Formula & Space group & System & Method & Remark & Volume [A^3/atom] & measured \\
\hline
AlB2-type NbB$_{2}$ & P6/mmm, #191 & - & DFT (LDA) & - & 9.0 & - \\
BaHAt & P4/nmm, #129 & - & DFT-PBEsol & - & 28.9 & - \\
LiAlTe$_{2}$ & P3m1, #156 & - & WC & - & 26.6 & - \\
Mg$_{5}$S$_{3}$SeTe & Imm2, #44 & - & DFT-r2SCAN & - & 25.3 & - \\
Be$_{2}$Ge$_{2}$P$_{3}$Sb & C2, #5 & - & HISS+SOC & - & 18.9 & - \\
PbBi$_{2}$TiO$_{6}$ & R3, #146 & - & DFT-PBEsol & - & 14.9 & - \\
Ca2CuO3 & Immm & -2% biaxial strain in the (100) plane & DFT-HSE06 & - & 12.1 & unstrained Ca2CuO3 (Immm): volume 12.56 Å³/atom (diffraction) \\
YCrO$_{3}$ & R$\bar{3}$c, #167 & - & SCAN+rVV10 & not the ground state & 10.9 & - \\
RbNbSe$_{3}$ & Cmc2$_{1}$, #36 & (001) in-plane biaxial strain of -1% & DFT-r2SCAN & - & 29.1 & - \\
Mg$_{2}$Pd$_{3}$Sb & P$\bar{3}$m1, #164 & (0001) in-plane biaxial strain of +1.2% & DFT-PBEsol & - & 16.6 & - \\
NbCr2Si & Ama2 & - & DFT-PBEsol & - & 12.9 & - \\
NaRhTe$_{2}$ & R$\bar{3}$m, #166 & - & HISS & - & 25.2 & - \\
Co$_{3}$PtMn$_{4}$ & Im$\bar{3}$m, #229 & - & MS0 & - & 12.3 & - \\
TaAu$_{2}$ & I4/mmm, #139 & - & DFT (LDA) & - & 16.6 & - \\
Cs$_{2}$SrCdCl$_{6}$ & Fm$\bar{3}$m, #225 & (110) in-plane biaxial strain of -0.8% & PET-OMAD-S (machine-learned potential) & - & 31.2 & - \\
Sn$_{2}$SeTe & Pmmn, #59 & - & DFT (LDA) & - & 28.1 & - \\
Na$_{2}$CoO$_{2}$ & R$\bar{3}$m, #166 & - & DFT-r2SCAN & - & 14.5 & - \\
Cu$_{2}$HgSnSe$_{2}$Te$_{2}$ & Fmm2, #42 & +0.5% axial strain in the [010] direction & optB88-vdW & - & 29.2 & - \\
TiRh$_{7}$ & Fm$\bar{3}$m, #225 & - & r2SCAN+rVV10 & - & 13.8 & - \\
Cu$_{3}$AsSe$_{4}$ & P$\bar{4}$3m, #215 & at 0.5 GPa & SevenNet-0 (machine-learned potential) & - & 22.0 & - \\
Ir3NiSi2 & P-4m2 & - & DFT-PBEsol & - & 14.1 & - \\
Au$_{4}$In$_{2}$Sn$_{3}$BiSb$_{2}$ & I$\bar{4}$2m, #121 & - & MACE-MPA-0 (machine-learned potential) & - & 26.5 & - \\
Ca3WO6 & P21/c & -1.2% biaxial strain in the (100) plane & DFT-HSE06 & - & 12.7 & unstrained Ca3WO6 (P21/c): volume 12.91 Å³/atom (diffraction) \\
ZrNbAs & I4/mmm, #139 & (001) in-plane biaxial strain of -0.8% & TM & - & 18.0 & - \\
La3YAl8 & P3m1 & - & r2SCAN+SOC & - & 21.9 & - \\
PdCu$_{4}$Sb & F$\bar{4}$3m, #216 & - & r2SCAN+rVV10 & - & 13.7 & - \\
Cd$_{3}$HgZn$_{2}$Te$_{6}$ & P3m1, #156 & at 0.5 GPa & Stillinger-Weber (force field) & - & 31.6 & - \\
Pb2ZnS3 & Immm & - & DFT-r2SCAN & - & 23.1 & - \\
InGa$_{2}$AlAs$_{4}$ & Pmm2, #25 & (001) in-plane biaxial strain of +1.6% & PET-OMAD-S (machine-learned potential) & - & 24.4 & - \\
YScCS & P-3m1 & - & DFT-PBEsol & - & 16.7 & - \\
A15 Mo3Si & Pm-3n & - & DFT-PBEsol & - & 14.3 & volume 14.64 Å³/atom (diffraction) \\
YIn3GaN5 & R3m & - & DFT-r2SCAN & - & 15.3 & - \\